Calculated properties

Q: What does MACE-MPA-0 (machine-learned potential) give for Sc3Al2GaN6 (space group C2/m)?
A: The bulk modulus is 207 GPa.

Q: What does LDA give for zinc-blende Si0.5Ge0.5 (space group F-43m)?
A: The volume is 20.6 Å³/atom.

Task: estimate the LDA result for the V_C (q = 0) defect in hafnium indium carbide MAX phase (32-atom cell, chemical potentials of the pure elements).
Answer: defect formation energy 3.58 eV

Task: estimate the HSE06@PBE result for the (110) surface of NbNO (space group I41md) (7.0 Å film).
Answer: calculated smallest direct gap 3.355 eV
When NbNO (P21/c) is measured, the band gap is 2.1 eV (film).

Q: What does PET-OMat-S (machine-learned potential) give for the Ge_Si defect in tetragonal diplatinum silicide (substituted fraction x = 1/8)?
A: The substitution energy is 1.00 eV.

Task: estimate the GGA-PBE result for a (110) slab of LaSb2 (lanthanum diantimonide) (space group Cmce) (6.7 Å slab).
Answer: mean distance to the nearest neighbour 3.071 Å, distance between the film's outermost nuclei 6.244 Å and shortest distance between two atoms 2.877 Å

Q: What does HSE give for Ge2Si5 (space group Imm2)?
A: The calculated widest gap near the Fermi level is 1.018 eV and the calculated gap between filled and empty levels is 1.018 eV.

Task: estimate the MACE-MPA-0 (machine-learned potential) result for As2OSr4 (space group I4/mmm).
Answer: energy of formation -1.65 eV/atom

Q: What does HSE give for a (11-20) slab of C2SiZr (space group P3m1) (8.2 Å slab) (remark: doubtful: the cells may differ in a second way, such as a distortion that only some of them made, so their differences needn't come from the stated change)?
A: The electron affinity is 2.81 eV.

Task: estimate the GGA-PBE result for AlGa3In2N6 (space group Cm).
Answer: volume 12.9 Å³/atom

Q: What does HSE give for a (0001) slab of A-type scandium sesquioxide (5.5 Å slab)?
A: The calculated band gap is 5.66 eV.
Measurements on bulk Sc2O3 (cubic, Ia-3) find a band gap of 6.0 eV.

Q: What does GGA-PBE give for t-lanthanum orthoniobate?
A: The lattice constant a is 5.435 Å, the lattice constant c is 11.74 Å, the density is 5.665 g/cm³, the mean distance to the nearest neighbour is 1.983 Å and the shortest distance between two atoms is 1.875 Å.
Experimentally, LaNbO4 (monoclinic, C2/c) has a density of 5.906 g/cm³ (powder, X-ray density, XRD unit cell).

Q: What does GGA-PBE give for In2PAs (space group R3m) (under +3% of biaxial strain in the (0001) plane ({111} on the underlying cubic axes))?
A: The calculated gap between filled and empty levels is 0.051 eV.

Q: What does PBE+D3(BJ) give for Cl3I3PbTi (space group P3)?
A: The hole mass (harmonic mean over directions) is 1.556 m_e.

Task: estimate the LDA result for the (11-20) surface of Ge5Si2C (space group P3m1) (3.8 Å film).
Answer: ionization energy 5.00 eV

Q: What does PET-MAD-S 1.6 (machine-learned potential) give for the (010) surface of Zn2SSe (space group Pmc21) (20.5 Å film)?
A: The surface energy is 0.42 J/m2.

Task: estimate the LAK result for Sc2AlN3 (space group Immm).
Answer: calculated band gap 1.17 eV

Task: estimate the GGA-PBE result for the Te_Cl defect (next to 4 Br, 2 Cl, 4 Cs and 4 Rb) in ordered Cs0.5Rb0.5Cl0.75Br0.25 (space group Pmm2) (16.7% Te doping, +0.8% biaxial strain in the (100) plane ({110} in the parent tetragonal cell)).
Answer: net spin moment of the cell 1 μB

Q: What does GGA-PBEsol give for a (11-20) slab of Al2NP (space group R3m) (10.3 Å slab)?
A: The electron affinity is 4.16 eV.

Q: What does GGA-PBEsol give for CrB4 (space group Immm)?
A: The lattice constant a is 2.830 Å, the lattice constant b is 4.713 Å, the lattice constant c is 5.467 Å, the density is 4.338 g/cm³, the mean distance to the nearest neighbour is 1.796 Å and the shortest distance between two atoms is 1.724 Å.
Experimentally, CrB4 (Immm) has a = 2.866, b = 4.744, c = 5.477 Å (diffraction, on the paper's own axes). Experimentally, CrB4 (Pnnm) has a density of 4.25 g/cm³ (theoretical density).

Q: What does r²SCAN give for a (11-20) slab of WZ gallium monoarsenide (4.0 Å slab)?
A: The electron affinity is 3.71 eV.
As measured, GaAs (F-43m) has an electron affinity of 4.07 eV (p-type).

Task: estimate the PET-OMat-S (machine-learned potential) result for a neutral N vacancy in ZrN (space group P63/mmc) (36-atom cell, N-rich).
Answer: defect formation energy 3.43 eV

Q: What does r²SCAN give for a 2D form of ordered GeS0.5Se0.5 (space group Pmc2_1) (3-layer stack) (remark: doubtful)?
A: The electron affinity is 3.40 eV.

Q: What does GGA-PBE give for a (110) slab of B2 RuSc (space group Pm-3m) (11.3 Å slab)?
A: The surface energy is 1.81 J/m2.